At the PBEsol level, Al2LuScO6 (space group P-3m1, No. 164) (using the YLuAl2O6 cell parameters) shows a theoretical bandgap of 3.31 eV. According to PBEsol, ordered Ga0.75Al0.25N (space group Cm, No. 8) has a theoretical bandgap of 2.27 eV. Experiment gives Ga0.75Al0.25N (alloy, P63mc) a band gap of 3.95 eV (film, 106 nm, 300 K, spectroscopic ellipsometry).